{"formula": "Cs₂AgInCl₆ double perovskite", "xc": "PBE", "lattice constant a [Å]": 10.65, "density [g/cm³]": 3.851, "mean distance to the nearest neighbour [Å]": 2.828, "mean distance from Cs to its 12 nearest neighbours [Å]": 3.768, "measured": "a = 10.469 Å (213 K, diffraction)"}
{"formula": "rhombohedral Sc₂CSe", "sg": "R3̄m, No. 166", "xc": "PBE", "lattice constant a [Å]": 3.503, "lattice constant c [Å]": 18.45, "density [g/cm³]": 4.597, "mean distance to the nearest neighbour [Å]": 2.456, "shortest distance between two atoms [Å]": 2.357}
{"formula": "triclinic Pb₅SnS₃Se₃", "sg": "P1, No. 1", "case": "P_S defect (next to 5 Pb and 1 Sn), site fraction 1/6", "xc": "PBEsol", "lattice constant a [Å]": 4.191, "lattice constant b [Å]": 7.290, "lattice constant c [Å]": 11.19, "mean distance from the doped site to its 6 nearest neighbours [Å]": 2.872, "change in volume per atom [%]": -1.123}
{"formula": "tetragonal TaMoCo₆", "sg": "P4/mmm, No. 123", "xc": "PBEsol", "lattice constant a [Å]": 5.042, "lattice constant c [Å]": 3.558}
{"formula": "zinc-blende InSb", "xc": "PBE", "lattice constant a [Å]": 6.636, "density [g/cm³]": 5.377, "mean distance to the nearest neighbour [Å]": 2.873, "shortest distance between two atoms [Å]": 2.873, "measured": "a = 6.479 Å (298 K), density 5.77 g/cm³ (300 K)"}
{"formula": "tetragonal Ga₃AsSb₂", "sg": "I4̄m2, No. 119", "xc": "LDA", "lattice constant a [Å]": 4.188, "lattice constant c [Å]": 17.66, "density [g/cm³]": 5.656, "mean distance to the nearest neighbour [Å]": 2.543, "shortest distance between two atoms [Å]": 2.489}
{"formula": "galena (PbS)", "sg": "Fm-3m", "xc": "PBE", "lattice constant a [Å]": 6.009, "density [g/cm³]": 7.326, "mean distance to the nearest neighbour [Å]": 3.004, "shortest distance between two atoms [Å]": 3.004, "measured": "a = 5.93 Å (powder X-ray diffraction), density 7.5 g/cm³ (cubic)"}
{"formula": "W3GeSi5", "sg": "Fmm2", "case": "In substituting for Si (next to 3 Ge, 2 Si and 5 W), 1 in 15", "xc": "PBEsol", "lattice constant a [Å]": 4.583, "lattice constant b [Å]": 13.74, "lattice constant c [Å]": 7.969, "mean distance from the doped site to its 10 nearest neighbours [Å]": 2.709, "change in volume per atom [%]": 2.418}
{"formula": "rhombohedral ZnSiAs₂", "sg": "R3m, No. 160", "case": "Ga_Zn defect, site fraction 1/7", "xc": "PBE", "lattice constant a [Å]": 4.024, "lattice constant c [Å]": 19.41, "mean distance from the doped site to its 4 nearest neighbours [Å]": 2.467, "change in volume per atom [%]": 0.566}
{"formula": "rhombohedral Pt₂In₃Sn", "sg": "R3m, No. 160", "case": "Ag_In defect (site 1 of 3), doped with 8.33% silver", "xc": "PBE", "lattice constant a [Å]": 4.582, "lattice constant c [Å]": 22.44, "mean distance from the doped site to its 4 nearest neighbours [Å]": 2.844, "change in volume per atom [%]": -0.993}
{"formula": "hexagonal CaCuP", "sg": "P6₃/mmc, No. 194", "case": "Mg_Cu defect, site fraction 1/8", "xc": "PBE", "lattice constant a [Å]": 4.071, "lattice constant c [Å]": 8.052, "mean distance from the doped site to its 3 nearest neighbours [Å]": 2.435, "change in volume per atom [%]": 2.582}
{"formula": "rhombohedral Hf₃ZrC₄", "sg": "R3̄m, No. 166", "case": "Nb_Hf defect (site 2 of 2), site fraction 1/12", "xc": "PBE", "lattice constant a [Å]": 3.288, "lattice constant c [Å]": 32.23, "mean distance from the doped site to its 6 nearest neighbours [Å]": 2.287, "change in volume per atom [%]": -0.768}
{"formula": "hexagonal La₂SSe₂", "sg": "P6̄m2, No. 187", "xc": "PBE", "lattice constant a [Å]": 4.638, "lattice constant c [Å]": 9.444}
{"formula": "cubic NbRu₂Al", "sg": "Fm3̄m, No. 225", "case": "Hg_Al defect, site fraction 1/8", "xc": "r2SCAN", "lattice constant a [Å]": 6.181, "mean distance from the doped site to its 8 nearest neighbours [Å]": 2.760, "change in volume per atom [%]": 1.273}
{"formula": "orthorhombic Ti₂SiGe", "sg": "Pmmm, No. 47", "case": "-1.2% biaxial strain in the (100) plane, indexed on the ordered cell", "xc": "PBE", "lattice constant a [Å]": 3.709, "lattice constant b [Å]": 3.745, "lattice constant c [Å]": 4.393}
{"formula": "Nb2C", "sg": "P-3m1", "case": "N substituting for C, under -1% of biaxial strain in the (0001) plane, 11.1% N", "xc": "PBEsol", "lattice constant a [Å]": 3.079, "lattice constant c [Å]": 4.965, "mean distance from the doped site to its 6 nearest neighbours [Å]": 2.161, "change in volume per atom [%]": -0.243}